First-principles data

We ran CAM-B3LYP on InCdCrF6 (space group #149) and found that its largest atomic spin magnetic moment is 2.840 Bohr magnetons.
When WMnBaO6 (space group #149) (-1% uniaxial deformation along [11-20]) is calculated with DFT (PBEsol), the largest atomic spin magnetic moment is 2.515 Bohr magnetons, the strain energy per atom is 0.597 meV atom⁻¹ and the uniaxial stress (tension positive) is -1.325 GPa.
We ran HSE06 hybrid DFT on HfMn2GeN4 (space group #8) (remark: not the ground state) and found that its largest atomic spin magnetic moment is 4.186 Bohr magnetons.
When Mo2CrK3O6 (space group #12) is calculated with r2SCAN meta-GGA (remark: not the ground state; doubtful: the cell isn't fully relaxed), the largest atomic spin magnetic moment is 2.649 Bohr magnetons.
We ran LDA+U on iron(II) oxide (FeO) (space group #131) (same cell size and shape as CuO) and found that its largest atomic spin magnetic moment is 3.432 Bohr magnetons. Experimentally, FeO (Fm-3m) has an ordered moment of 4.03 μB (for Fe, for the composition Fe₀.₉₉O, at 8 K, by neutron diffraction, on a powder).
We ran HISS on Fe2Pb2OS2F2 (space group #139) (biaxial ε_∥ = -2%, (001) plane) and found that its largest atomic spin magnetic moment is 3.470 Bohr magnetons, its strain energy per atom is 8.512 meV atom⁻¹ and its mean in-plane stress σ_∥ (positive = tensile) is -4.183 GPa.
When AuCrO2 (space group P63/mmc) is calculated with LAK (remark: not the ground state), the largest atomic spin magnetic moment is 2.926 Bohr magnetons.
We ran r2SCAN meta-GGA on CoNi3F4Br4 (space group Cm) (remark: not the ground state) and found that its largest atomic spin magnetic moment is 2.605 Bohr magnetons.
We ran MGGAC on Ga2FeAsS3 (space group Cm) (remark: not the ground state) and found that its largest atomic spin magnetic moment is 3.841 Bohr magnetons.
We ran PBEsol+U on GdVO4 (space group P4/nbm) and found that its largest atomic spin magnetic moment is 6.848 Bohr magnetons.
When Fr2MoAuI6 (space group Fm-3m) is calculated with PBEsol+SOC, the largest atomic spin magnetic moment is 2.411 Bohr magnetons and the maximum on-site orbital magnetic moment (absolute value) is 0.027 Bohr magnetons.
When CuAgCoBr4 (space group I-4) (-1.5% uniaxial strain along [110]) is calculated with DFT-LDA, the largest atomic spin magnetic moment is 2.379 Bohr magnetons.
We ran PBEsol+U on CrLi2OCl5 (space group #8) and found that its largest atomic spin magnetic moment is 1.254 Bohr magnetons.
We ran HSE06 hybrid DFT on VMnF6 (space group #148) (remark: doubtful: it relaxed to a cell whose proportions differ from the given one's by over 8%) and found that its largest atomic spin magnetic moment is 4.457 Bohr magnetons.
When SnIrNiTi (space group #119) (same cell size and shape as TiIrRhSn) is calculated with HISS, the largest atomic spin magnetic moment is 0.839 Bohr magnetons.
We ran HISS on ZrVO4 (space group Pc) and found that its largest atomic spin magnetic moment is 0.834 Bohr magnetons.